Calculated properties

| Compound | Symmetry | System | lab value | Functional | Remark | Result |
|---|---|---|---|---|---|---|
| rock-salt AgCl | Fm-3m | -1.5% biaxial strain in the (110) plane | unstrained AgCl (Fm-3m): volume = 21.33 Å³/atom (diffraction) | GFN1-xTB (tight binding) | - | mean atomic volume 21.5 Å3/atom |
| Hf4Sn2SiGeO16 | No. 115 | - | - | PBEsol | - | effective mass of electrons 0.47 m0 |
| β-Ge3N4 | - | +2% biaxial strain parallel to (0001) | - | HSE06@PBE | - | calculated lowest direct band-gap energy E_dir 2.731 eV |
| CuSnAl2S5 | No. 156 | at 4 GPa | - | rev-vdW-DF2 | - | calculated band gap 0.00 eV |
| CaMgAsI | No. 25 | - | - | PBE0 | - | calculated lowest direct band-gap energy E_dir 2.836 eV |
| LiCuB2C2 | No. 44 | - | - | PBEsol | - | calculated band gap 0.00 eV |
| β-BaCu2S2 | - | [100] axis strained uniaxially by -1% | - | PET-MAD-S 1.6 (machine-learned potential) | without LO-TO splitting | highest Γ-point phonon frequency 299 1/cm |
| double perovskite Sr2CuWO6 | - | - | - | LDA | - | magnetization M 0.07 μB per atom |
| Sb3Al3PAs5 | P3m1 | - | - | PET-OMat-S (machine-learned potential) | without LO-TO splitting | highest Γ-point phonon frequency 362 1/cm |
| 4H-Ge | P63/mmc | +1.5% biaxial strain in the (0001) plane | unstrained Ge (4-layer polytype, P63/mmc): a = 3.99, c = 13.107 Å (powder X-ray diffraction refinement); unstrained Ge (diamond, Fd-3m): density = 5.32 g/cm³ (298 K) | PBE | - | a-axis lattice constant 4.137 Å; c-axis length 13.27 Å; calculated density 4.907 g/cm³; mean nearest-neighbor separation 2.507 Å; min. Ge–1NN distance 2.494 Å; longest Ge–X distance (X = first-shell neighbor) 2.522 Å |
| TaAu7 | No. 229 | - | - | EAM (force field) | - | mean atomic volume 17.6 Å3/atom |
| gamma-GaSe | No. 160 | - | band gap = 2.1 eV (Photoluminescence) | RPBE+D3 | - | calculated lowest direct band-gap energy E_dir 0.770 eV |
| Nb2WMoSe8 | No. 44 | -3% biaxial strain parallel to (010) | - | PBE+D3(BJ) | - | mean atomic volume 19.5 Å3/atom |
| HfTi2N3 | No. 11 | - | - | PBEsol | doubtful: it includes the strain energy of another functional's geometry | total energy with respect to the P2/m-ordered phase -7.748 meV atom⁻¹ |
| CoCu | No. 187 | - | - | LDA | - | magnetization M 0.74 μB per atom |
| LiBiHfTiO6 | No. 216 | at 9 GPa | - | r²SCAN | - | a-axis lattice constant 7.804 Å; calculated density 7.522 g/cm³; mean nearest-neighbor separation 2.083 Å; min. Hf–1NN distance 2.001 Å; longest Hf–X distance (X = first-shell neighbor) 2.001 Å; volume change -4.212 % |